Crystal; Symmetry; Case; experiment; Theory; Remark; Result
Ga3Al2N5; No. 119; -; Al0.4Ga0.6N (alloy, wurtzite, P63mc): band gap 4.22 eV (film, 295 K, optical transmission); HSE06 hybrid DFT; -; calculated band gap E_g 3.80 eV
NbCoMo4; No. 35; -; -; r2SCAN meta-GGA; -; first-shell Co bond distance (max.) 2.871 angstrom
In4S4TeSe; No. 44; sheared by +4.5% between the [010] and [001] axes; -; DFT (PBEsol); without LO-TO splitting; highest-frequency Γ mode without LO–TO splitting 337 cm-1
GaSbO4; C2/m; -; -; optB88-vdW; -; m_e* 0.24 m₀
NaAgTe; No. 129; -; -; BEEF-vdW; -; cell volume per atom 26.7 Å3/atom
HfZr2TiN2; Amm2; -; -; HSE06 hybrid DFT; -; cell volume per atom 14.8 Å3/atom
Ga4AlAs3Sb2; No. 160; under biaxial strain of +1.2% in the (10-10) plane; -; r2SCAN meta-GGA; -; "elastic strain energy 2.899 meV per atom; average in-plane normal stress (+ tensile, − compressive) 1.531 GPa"
Nb2PtAl3; Cmmm; -; -; r2SCAN meta-GGA; -; "ρ 8.040 g/cm^3; mean NN distance 2.707 angstrom; a-axis length 3.631 angstrom; length of lattice vector b 12.26 angstrom; lattice parameter c 4.284 angstrom; average Nb-site bond length (12 nearest neighbors) 2.841 angstrom"
La2PSe; No. 166; -; -; r2SCAN meta-GGA; -; "DOS within ~0.2 eV of E_F 0.392 states/eV per atom; mean Fermi speed 6.067 10⁵ m/s; intraband plasma frequency ω_p (isotropic average) 3.993 eV; bare in-plane plasma frequency ω_p,ab 4.129 eV; Drude ħω_p (c-axis component) 3.704 eV; ρ_0λ averaged over transport directions 20.85 10⁻¹⁶ Ω m²"
Nb2W3C2N3; No. 187; -; -; HSE06 hybrid DFT; -; E_f -0.49 eV/atom
BaSrZn4; No. 71; -; -; PET-OMat-S (machine-learned potential); -; E_f -0.23 eV/atom
RbLi2VO4; No. 121; using the KLi2VO4 cell parameters; -; DFT (PBEsol); without LO-TO splitting; highest-frequency Γ mode without LO–TO splitting 832 cm-1
AlGaSb2O8; No. 3; -; -; r²SCAN+D3(BJ); -; m_e* 0.27 m₀
potassium hexafluorophosphate; No. 225; -; -; optB88-vdW; -; calculated lowest direct band-gap energy E_dir 7.083 eV
HfSTe; No. 166; -; -; vdW-DF-cx; -; calculated band gap E_g 0.00 eV
HfRuTe; No. 216; -; -; PET-MAD-S 1.6 (machine-learned potential); -; "G_VRH 51.78 GPa; VRH-averaged elastic modulus E 138.6 GPa; second-order elastic constant C11 228.4 GPa; second-order elastic constant C12 100.2 GPa; second-order elastic constant C44 44.87 GPa; Poisson's ratio (Voigt–Reuss–Hill average) 0.338"